When MgAgSb [F-43m] is calculated with GGA-PBEsol, the volume is 22.6 Å³ per atom. Measurements on MgAgSb (I-4c2) find a volume of 22.27 Å³/atom (diffraction).
When Al5Mo2Rh [P4/mmm] is calculated with PET-OMat-S (machine-learned potential) (remark: without LO-TO splitting), the top optical phonon is 356 cm⁻¹.